Simulation summary

Formula & Space group & Case & Method & Remark & Result & measured \\
\hline
BaSrCu2Se2F2 & P4mm, #99 & - & r2SCAN + spin-orbit coupling & - & Seebeck coefficient α at 900 K without doping -595 μV K⁻¹ & - \\
Ti2FePtSb2 & I-42d & - & r2SCAN meta-GGA & - & centre wavenumber of the strongest Raman band 201 cm^-1; percentage contribution of the strongest mode to the total integrated Raman intensity 15; Raman efficiency dS/dΩ of the most intense line 2800 ×10⁻⁹ per cm per sr; Raman scattering efficiency dS/dΩ summed over all modes 18000 ×10⁻⁹ per cm per sr; mean ε∞ 19.27 & - \\
SnP2O7 & P21/c & - & r2SCAN meta-GGA & - & cV(298 K) 0.534 J/g·K & - \\
BaAu2SiSe3S & P1, #1 & - & HSE06 hybrid DFT & - & ε∞ 6.23; refraction index 2.50; birefringence 0.253; R (below Eg) 0.183; high-frequency polarizability α∞ 31.8 Å³ per formula unit & - \\
stillwellite-type PbBPO5 & - & - & r2SCAN meta-GGA & - & distance to the convex hull 0.0 meV/atom; cohesion energy 5.61 eV per atom; crystal density 5.73 g/cm^3; ΔEf with SOC -2.237 eV per atom & - \\
ScGe & Cmcm, #63 & XPS Ge 3d signal, reference: germanium, in space group 227 & r2SCAN meta-GGA & - & binding energy EB (EF = 0) 28.59 eV; BE shift -0.77 eV; initial-state contribution to the core-level shift -0.48 eV; screening contribution to ΔEB -0.29 eV & - \\
chalcopyrite LiAlTe2 & - & - & r2SCAN+rVV10 and r2SCAN & - & k²_max (thickness-shear mode) 0.4 %; maximum effective transverse piezoelectric stress constant of a clamped thin film 0.09 C/m2; highest piezoelectric harvester figure of merit 0.11 GPa & - \\
Ag2HgSiS4 & Pmn2_1, #31 & - & HSE06 + spin-orbit coupling & - & σa/τ (undoped, 900 K) 0.00022 ×10¹⁸ per Ω m s; intrinsic b-axis conductivity per unit relaxation time (σb/τ) at T = 900 K 0.00013 ×10¹⁸ per Ω m s; ratio of c-axis electrical conductivity to relaxation time at 900 K without doping 0.00015 ×10¹⁸ per Ω m s & - \\
Mg4ZnSe5 & R3m, #160 & - & r2SCAN and r2SCAN+rVV10 & - & static relative permittivity 7 & - \\
La2Si2O7 & P2_1/c, #14 & n-type carriers & r2SCAN + spin-orbit coupling & - & Seebeck coefficient at 600 K and a carrier concentration of 1e+18 cm⁻³ -552 μV K⁻¹; Seebeck coefficient at 600 K and a carrier concentration of 1e+19 cm⁻³ -356 μV K⁻¹; Seebeck coefficient at 600 K and a carrier concentration of 1e+20 cm⁻³ -177 μV K⁻¹; Seebeck coefficient at 600 K and a carrier concentration of 1e+21 cm⁻³ -63 μV K⁻¹ & - \\
Rb2P2S6 & Immm, #71 & - & r2SCAN+rVV10 & - & nearest-neighbour bond length d(P–S) 1.97 Å; nearest-neighbour bond length d(Rb–S) 3.49 Å & - \\
Sr3MgGeN4 & Pnna & - & r2SCAN meta-GGA & - & cV(298 K) 0.439 J/g·K & - \\
LiMoS2 & P-1, #2 & - & r2SCAN meta-GGA & - & average volume per atom 15 Å3/atom & volume 15.02 Å³/atom (diffraction) \\
MoSb2O6 & P-1, #2 & - & r2SCAN + spin-orbit coupling & - & ni at 900 K 7.8e+15 per cm³ & - \\
SrCuCoF6 & C2, #5 & - & r2SCAN+U and HSE06 & signs depend on the cell's orientation & piezoelectric stress coefficient e34 -0.02 C/m2; piezoelectric stress coefficient e36 -0.19 C/m2 & - \\
MgNiSi2O6 & C2/c, #15 & - & r2SCAN+U & - & single-axis rms displacement u_rms (Mg, 298 K) 0.077 Å; single-axis rms displacement u_rms (Ni, 298 K) 0.063 Å; single-axis rms displacement u_rms (Si, 298 K) 0.058 Å; single-axis rms displacement u_rms (O, 298 K) 0.071 Å & - \\
Ag3CuS2 & I4_1/a, #88 & - & r2SCAN + spin-orbit coupling & The undoped crystal's own electrons and holes change the coefficient by 10 μV/K or more up to 10¹⁸ per cm³ at 900 K, and the second set's often at heavier doping and lower temperature too. Those values hang on the gap, and on giving electrons and holes the same relaxation time. r2SCAN usually makes a gap too narrow. HSE06 gives these bands a gap of 1.94 eV & Seebeck coefficient α at 900 K without doping -532 μV K⁻¹ & - \\
n = 2 Ruddlesden–Popper Ba3Hf2S7 & - & n-type carriers & r2SCAN + spin-orbit coupling & The undoped crystal's own electrons and holes change the coefficient by 10 μV/K or more up to 10¹⁸ per cm³ at 900 K, and the second set's often at heavier doping and lower temperature too. Those values hang on the gap, and on giving electrons and holes the same relaxation time. r2SCAN usually makes a gap too narrow. HSE06 gives these bands a gap of 1.49 eV & Seebeck coefficient at 900 K and a carrier concentration of 1e+18 cm⁻³ -532 μV K⁻¹; Seebeck coefficient at 900 K and a carrier concentration of 1e+19 cm⁻³ -355 μV K⁻¹; Seebeck coefficient at 900 K and a carrier concentration of 1e+20 cm⁻³ -166 μV K⁻¹ & - \\
Cu2InAlTe4 & I-42m, #121 & - & r2SCAN+rVV10 & - & Δa/a (%) per 1% ΔV/V 0.34; axial strain εc (%) at a volume strain of 1% 0.32 & - \\
Hf2Se3S3 & Pm & - & r2SCAN+rVV10 and r2SCAN & - & k²_max (thickness-shear mode) 0.2 %; maximum effective transverse piezoelectric stress constant of a clamped thin film 0.08 C/m2; highest piezoelectric harvester figure of merit 0.05 GPa & - \\
Li2ZrTeO6 & R3, #146 & - & r2SCAN meta-GGA & - & average volume per atom 11 Å3/atom & volume 10.69 Å³/atom (diffraction) \\
Sr3MgIrO6 & R-3c, #167 & - & PBEsol+U & - & frequency ω of the strongest infrared-active mode 566 cm^-1; infrared intensity IIR of the strongest IR-active phonon 1879 km/mol; total infrared intensity 6876 km/mol; ωLO,max 635 cm^-1 & - \\
Sr5Sn2P6 & Pbam, #55 & - & r2SCAN+rVV10 & - & single-axis rms displacement u_rms (Sr, 0 K) 0.044 Å; single-axis rms displacement u_rms (Sn, 0 K) 0.037 Å; single-axis rms displacement u_rms (P, 0 K) 0.053 Å & - \\
Sb2Se3 & Fdd2 & holes & HSE06 + spin-orbit coupling & - & Seebeck coefficient at 900 K and a carrier concentration of 1e+18 cm⁻³ 6 μV K⁻¹; Seebeck coefficient at 900 K and a carrier concentration of 1e+19 cm⁻³ 284 μV K⁻¹; Seebeck coefficient at 900 K and a carrier concentration of 1e+20 cm⁻³ 260 μV K⁻¹; Seebeck coefficient at 900 K and a carrier concentration of 1e+21 cm⁻³ 114 μV K⁻¹ & - \\